According to PET-OMAD-S (machine-learned potential), ordered Nb0.5Ta0.5SiC2 [#156] (under uniaxial strain of -0.8% in the [11-20] direction) (remark: without LO-TO splitting) has a highest optical phonon frequency at Γ of 724 1/cm. Experiment gives TeO3 (R-3c) at ambient pressure a band gap of 3.1 eV (reanalysis of a published diffuse reflectance spectrum). At the HSE06 hybrid DFT level, tellurium trioxide [#167] (at 8 GPa) shows a computed band gap of 3.32 eV. At the r²SCAN+SOC level, ordered Mg1.5Zn0.5Ag [#65] shows a computed band gap of 0.00 eV. According to r²SCAN+D3(BJ)-ATM, sodium bismuth titanate [#99] has an E_f of -2.67 eV per atom. At the DFT (PBEsol) level, Cs1 H2 P1 [#38] shows a static dielectric constant κ of 9.9. At the TASK level, ordered AgAlS0.5Te0.5Se [#5] shows a hole effective mass (harmonic mean over directions) of 0.580 m0. At the DFT (PBEsol) level, F6 Hg1 Li1 Na1 [#149] shows a frequency of the lowest Γ-point optical mode (negative values denote imaginary frequencies) of -56.26 1/cm. According to DFT (PBEsol), Hg6 S2 Se3 Te1 [#156] has a computed band gap of 0.00 eV. At the HSE06 hybrid DFT level, Ag1 Cd2 In1 S4 [#121] (at 1.5 GPa) shows a frequency of the lowest Γ-point optical mode (negative values denote imaginary frequencies) of 44.69 1/cm. At the DFT (PBEsol) level, Al3 Li2 Ni1 Y3 [#189] shows a magnetic moment per atom of 0.04 Bohr magnetons per atom. According to DFT (PBEsol), Ba2 Ir1 O6 Pd1 [#225] (remark: not the ground state; doubtful) has a volume of 13.4 Å3/atom. At the r2SCAN meta-GGA level, ordered Cd0.5Zn0.5Se0.25S0.75 [#5] shows an electron effective mass m* of 0.16 m0. At the r2SCAN meta-GGA level, CaLaRhNi [Amm2] shows a frequency of the lowest Γ-point optical mode (negative values denote imaginary frequencies) of 74.90 1/cm. At the HISS level, Ag1 O2 Y2 [#69] shows a density of states within about 0.4 eV of the Fermi energy of 0.150 states/eV per atom. According to r2SCAN meta-GGA, La2 P1 Te1 [#166] (using the La2AsTe cell parameters) has an average nearest-neighbor distance of 3.105 Å and a mean bond length between the P site and its 6 nearest neighbours of 3.030 Å. At the r2SCAN meta-GGA level, At6 Cs2 K3 Rb1 [#8] shows a hole effective mass (harmonic mean over directions) of 1.025 m0 and a ΔE_mix vs. P-3m1 CsK2At3 and P-3m1 CsRb2At3 of 0.986 meV per atom.